Compound, Space group, System, experimental value, Method, Remark, Result
tin(IV) oxide (SnO2), #62, -, "SnO2 (rutile, P42/mnm): band gap 3.5 eV", DFT-HSE06, -, computed min. direct gap 3.286 eV
CsKScInCl6, #146, -, -, DFT-PBEsol, -, lowest zone-center optical phonon frequency (negative if imaginary) 39.19 cm-1; average ε∞ 3.445; directionally averaged long-wavelength refractive index 1.856; double refraction (ne − no) -0.031
OsHBr6, #12, pressurized to 2 GPa, -, r2SCAN+D3(BJ), -, maximum zone-centre phonon frequency ω_max of the modelled cell 998.3 cm-1; maximum site-projected spin moment 1.593 μ_B
Ba2TiMnO6, Fm-3m, on the lattice of Ba2ZrMnO6, -, WC, -, maximum site-projected spin moment 2.646 μ_B
RbAgO2, #47, in the KAgO2 lattice, -, DFT-HSE06, -, computed min. direct gap 3.004 eV
TaV2N3, #155, -, -, DFT-PBEsol, -, volume 9 A^3/atom
Mg2Zn2HfSnO8, #12, -, -, SevenNet-l3i5 (machine-learned potential), -, bulk elastic modulus 136 GPa
MgLaNO, Pmc21, -, -, DFT-r2SCAN, -, volume 16 A^3/atom
NbWGe2Si2, #99, -, -, revTPSS, -, volume 15 A^3/atom
Mg3AlGaO6, R3m, -, -, SOGGA, doubtful: it includes the strain energy of another functional's geometry, formation energy from the elements -2.5 eV atom⁻¹
Ni2AlSi2, #164, -, -, optB86b-vdW, -, formation energy from the elements -0.4 eV atom⁻¹
InAl2P3, #44, under biaxial strain of -1.2% in the (001) plane, -, SevenNet-0 (machine-learned potential), -, volume 22 A^3/atom
Co2FeAl, #123, -, "Co2FeAl (L2_1, Fm-3m): saturation moment per atom 1.23 μB", DFT (LDA), -, net spin moment 1.2 μ_B/atom
Ca2In2O5, #121, -, -, r2SCAN+D4, -, volume 15 A^3/atom
CsAgH2I4, I422, -, -, DFT-r2SCAN, -, electron band mass 0.28 m_e
Cu2InAlSe4, #82, "biaxially strained by +1.5% in the (001) plane, cell otherwise fixed", -, DFT-r2SCAN, -, total energy per atom referenced to zero strain 4.474 meV/atom; average in-plane stress (tensile positive) 1.992 GPa
AuAgIn4, #123, -, -, DFT (LDA), -, DOS near EF (about ±0.4 eV) 0.341 states/eV per atom
Ta4Au, #69, under biaxial strain of -2% in the (010) plane, -, DFT-r2SCAN, -, lowest zone-center optical phonon frequency (negative if imaginary) 18.27 cm-1
ordered Ge0.5Sn0.5O2, #14, -, -, DFT-r2SCAN, -, volume 11 A^3/atom
SbAsO4, #88, -, -, HSE06+BSE, -, refractive index at λ = 589 nm from the Bethe–Salpeter equation 2.566
tin monocarbide (SnC), #136, uniaxial [001] strain of -0.5%, -, DFT-PBEsol, without LO-TO splitting, highest Γ-point phonon frequency 686 cm-1
Ta2O5, Pmmn, -, Ta2O5 (phase not stated): density 8.2 g/cm³ (given as specific gravity), DFT-HSE06, -, unit-cell parameter a 3.836 Å; b lattice parameter 12.99 Å; cell length c 3.868 Å; volumetric mass density 7.612 g/cm³; average nearest-neighbor distance 1.901 Å; minimum first-shell distance around Ta 1.859 Å
ordered Sn0.25Ge0.75O2, #65, -, -, DFT-PBEsol, -, θD from elastic constants 654.6 K
fct iron platinum, -, uniaxial [100] strain of +2%, unstrained FePt (P4/mmm): net moment 1.7 μB/atom, DFT-PBEsol, -, net spin moment 1.6 μ_B/atom
NbRh2Al3, #123, under biaxial strain of -1% in the (001) plane, -, r2SCAN+rVV10, -, computed energy gap 0.0 eV
ordered Na0.8K0.2H, #166, -, -, PET-OMAD-S (machine-learned potential), -, bulk elastic modulus 19 GPa
Sr2AgHg, #38, -, -, MN15-L, -, DOS near EF (about ±0.2 eV) 0.723 states/eV per atom; average band velocity magnitude at EF 3.951 10⁵ m/s
molybdenum monophosphide (MoP), #187, under biaxial strain of -1% in the (11-20) plane, -, BLYP, -, DOS near EF (about ±0.2 eV) 0.466 states/eV per atom; average band velocity magnitude at EF 5.331 10⁵ m/s; direction-averaged ωp 5.077 eV; ρ0λ averaged over transport directions 11.53 10⁻¹⁶ Ω m²; total energy per atom referenced to zero strain 3.974 meV/atom; average in-plane stress (tensile positive) -4.103 GPa
SbNO, #145, -, -, DFT-r2SCAN, -, volumetric mass density 5.027 g/cm³; average nearest-neighbor distance 1.933 Å; unit-cell parameter a 5.290 Å; cell length c 6.205 Å; average distance from the Sb site to its 4 nearest neighbors 1.941 Å
K2PtS2, #36, -, -, TM, doubtful: it includes the strain energy of another functional's geometry, formation energy from the elements -1.0 eV atom⁻¹
TiMo5AlAg, #25, -, -, DFT-PBEsol, -, volumetric mass density 8.989 g/cm³; average nearest-neighbor distance 2.502 Å; unit-cell parameter a 4.958 Å; b lattice parameter 4.983 Å; cell length c 4.954 Å; average distance from the Al site to its 12 nearest neighbors 2.761 Å
BaSrAuAs, #216, -, -, EV93, -, electron band mass 0.16 m_e